Simulation summary

1. Al1 Ge2 Mg1 Y1 (#156): HSE03 (remark: without LO-TO splitting) highest Γ-point phonon frequency 300 cm-1
2. Ag2 B2 Se1 Te3 (#5): MGGAC effective mass of electrons 0.34 m₀
3. Cu1 Li2 Sn1 (#216): GGA-PBEsol ΔH_f -0.35 eV/atom
4. lanthanum tungsten nitride (#63): HLE16 (remark: doubtful) average electronic part of the relative permittivity 9.277, polarization-averaged long-wavelength refractive index 3.046
5. C1 Ge2 Si2 (#160): PET-OMAD-S (machine-learned potential) minimum optical phonon frequency ω_min at the Γ point (imaginary modes negative) 46.34 cm-1
6. C1 Ge2 Si5 (#121), shear strain of +1.5% between the [110] and [001] directions: TASK calculated lowest direct band-gap energy E_dir 0.765 eV
7. Cd2 Ge1 N4 Sn1 (#82): PET-MAD-S 1.6 (machine-learned potential) (remark: without LO-TO splitting) highest Γ-point phonon frequency 720 cm-1
8. scheelite-type barium tungstate: r²SCAN modulus of rigidity (Hill average) 26.19 GPa, Young's modulus (Voigt–Reuss–Hill average) 69.06 GPa, elastic stiffness c11 98.82 GPa, elastic stiffness c12 58.10 GPa, elastic stiffness c13 44.08 GPa, elastic stiffness c33 85.00 GPa
9. Heusler ScCu2In: LDA+SOC volume 15.2 Å³/atom [measured: volume = 16.09 Å³/atom (diffraction)]
10. As1 In5 N2 P2 (#160): TASK calculated band gap 0.00 eV
11. Ge1 Sn9 (#160), under biaxial strain of +3% in the (0001) plane, other dimensions fixed: SevenNet-l3i5 (machine-learned potential) minimum optical phonon frequency ω_min at the Γ point (imaginary modes negative) 18.90 cm-1
12. Ca3 Ga1 O1 (#221): r²SCAN polycrystalline Poisson's ratio ν (Hill average) 0.334
13. Ta2Sb3As (P1): PET-MAD-S 1.6 (machine-learned potential) volume 21.4 Å³/atom
14. Ba2 S1 Te1 (#166), using the Pb2STe cell parameters: HSE calculated band gap 1.63 eV
15. Ge1 Li1 N1 O1 (#59): RS-DDH calculated band gap 3.81 eV
16. Ag1 Au1 Cs2 Te2 (#187): BEEF-vdW modulus of rigidity (Hill average) 11.80 GPa, Young's modulus (Voigt–Reuss–Hill average) 29.83 GPa, elastic stiffness c11 49.54 GPa, elastic stiffness c12 23.12 GPa, elastic stiffness c13 7.82 GPa, elastic stiffness c33 27.43 GPa